[r²SCAN] Zr3SiB4 [P-6m2, no. 187]: bulk modulus B0 = 195 GPa
[r²SCAN] Mg3Al2O6 [R-3m]: volume = 10 Å3/atom
[r2SCAN+U] Ni4TiO6 [Fddd, no. 70]: maximum local magnetic moment = 1.68 μB, volume magnetization μ0M = 0.00 T, energy change from FM to the most stable non-FM ordering = -62 meV per magnetic atom
[r²SCAN] silicon hexaboride [R-3m, no. 166]: ΔEf = 0.0 eV/atom [measured: SiB6 (phase not stated): formation enthalpy -122 kJ/mol]
[HSE] GaAl5O9 [C2/m, no. 12]: calculated lowest direct bandgap = 5.87 eV
[r²SCAN] Au2In [I4/mmm, no. 139]: net spin moment = 0.0 μB/atom
[r2SCAN+U] ZnPtV2O8 [Pnnm], (121) surface, on: cation: energy of adsorption of NH3 at a metal or metalloid ion site = -2.86 eV
[r²SCAN] Zr5Ge3 [P63/mcm]: theoretical density = 7.05 g/cc, energy above the convex hull of competing phases = -13 meV per atom, cohesive energy Ec = 5.89 eV/atom, electronic density of states at the Fermi level N(EF) = 0.42 per eV per atom [measured: density 7.29 g/cm³ (Mn5Si3 type, x-ray density)]
[r2SCAN+U+rVV10] cobalt aluminum oxide [Fd-3m, no. 227]: calculated band gap Eg = 4.0 eV [measured: CoAl2O4 (Fd-3m): band gap 3.9 eV (powder, nanostructure, diffuse reflectance)]
[r²SCAN] Ti2Ir2SnTe [I-42d, no. 122]: electronic part of the relative permittivity at the r²SCAN level = 17.05
[r²SCAN] LuSn2NbO6 [R3, no. 146]: volume = 18 Å3/atom
[r²SCAN] CoTaTe2 [P21/c]: ΔEf = -0.3 eV/atom
[r²SCAN] La5Nd2O10 [R-3m, no. 166]: theoretical density = 6.83 g/cc, energy above the convex hull of competing phases = 41 meV per atom, electronic density of states at the Fermi level N(EF) = 0.14 per eV per atom
[r²SCAN] Ru3Ga2Al2 [I4/mmm, no. 139]: shear modulus of elasticity = 104 GPa, elastic modulus (E) = 266 GPa
[G₀W₀@r2SCAN] RuOs3P8 [P2/m, no. 10], start: r²SCAN: lowest direct Eg^QP (G0W0 from r2SCAN) = 1.42 eV, minimum direct gap minus fundamental gap from G0W0 on top of r2SCAN = 0.33 eV
[r²SCAN] RbPaAs2 [R-3m, no. 166]: bulk modulus B0 = 42 GPa
[r²SCAN] NiCu3Al4 [Im-3m, no. 229]: ΔEf = -0.3 eV/atom
[derived from HSE06, and from the study of self-trapping (r2SCAN, with the carrier's self-interaction removed), with any spin-orbit correction] Bi2Si3O9 [P63/m, no. 176]: calculated bandgap with any SOC correction, minus the depth of the electron polaron level = 2.97 eV
[r²SCAN] V6Rh28Cd7Zn18Si [Cm, no. 8]: net spin moment = 0.0 μB/atom
[r²SCAN] Cs4Sc3O6 [P-31m, no. 162] (remark: the magnetic order is undecided): net spin moment = 0.1 μB/atom
[r²SCAN] IrPd14Ge5Te6 [Cm, no. 8]: ΔEf = -0.4 eV/atom
[RPBE] Zn2Ti3Nb2N4(0001) [R-3m, no. 166] (remark: on (0001), next to Zn): dissociative adsorption barrier of gas-phase CO2 (RPBE) = 1 eV, RPBE transition-state energy for CO2 dissociation = 1.00 eV
[r2SCAN+rVV10] MnSe [P63mc]: mean surface energy of the equilibrium morphology = 0.62 J/m², Wulff area fraction of the main facet family = 44 %, equilibrium morphology flatness = 1, nanoparticle formation energy (size 5 nm) = -0.779 eV/atom
[r²SCAN] Ca6Cu23 [Fm-3m]: ΔEf = -0.1 eV/atom
[r²SCAN] Ta8N13 [Amm2, no. 38]: net spin moment = 0.0 μB/atom
[r²SCAN] K3GdBr6 [P21/c] (remark: the magnetic order is undecided): maximum local magnetic moment = 6.97 μB, volume magnetization μ0M = 0.22 T, energy change from FM to the most stable non-FM ordering = 0.0 meV per magnetic atom
[HSE] CaMg3Te4 [R-3m]: calculated lowest direct bandgap = 2.73 eV, calculated Eg (with SOC) = 1.92 eV
[r²SCAN] RbZr4TaO2N4 [P-6m2, no. 187]: volume = 13 Å3/atom
[r²SCAN] Ag8In3 [C2/m], neutral In vacancy, In-rich: E_f = 0.9 eV
[HSE] Ge5As4 [P21/m]: calculated lowest direct bandgap = 1.94 eV, calculated Eg (with SOC) = 1.85 eV
[a learned potential, on slabs that it relaxed and DFT didn't] BaMgGa2 [I41/amd, no. 141], face: (0 0 1): average surface energy of the equilibrium crystal shape from slabs relaxed with a machine-learned potential rather than DFT = 0.45 J/m², percentage area of the dominant form in the equilibrium habit, from slabs optimised with a machine-learned interatomic potential and not DFT = 21 %, flatness of the equilibrium crystal shape from slabs relaxed with a machine-learning potential rather than DFT = 1, elongation of the Wulff polyhedron based on surface slabs relaxed by a machine-learned force field instead of DFT = 1.1, equilibrium morphology sphericity (slabs optimised by ML potential, not by DFT) = 0.98, relative area of the {001} form in the equilibrium morphology (slabs optimised with a machine-learning force field, not by DFT) = 0.00 %
[r²SCAN] Sc3Mn4Fe14In4Sn14 [Cmmm, no. 65]: maximum local magnetic moment = 3.43 μB, volume magnetization μ0M = 0.00 T, absolute DOS spin polarization at EF = 0.00 %, energy change from FM to the most stable non-FM ordering = -9 meV per magnetic atom